ScIn2Ga2N5 (space group Cm) by PBEsol -> volume per atom 13.5 Å^3/atom
W3Mo2Ge2Si8 (space group C2/m, #12) by r2SCAN -> volume per atom 13.7 Å^3/atom
Hf7ZrC4S2O2 (space group Pm, #6) by PBEsol -> volume per atom 13.3 Å^3/atom
AgAl (space group P4/nmm) by r2SCAN -> volume per atom 16.5 Å^3/atom; vs expt.: AgAl (R-3m): volume 17.18 Å³/atom (diffraction)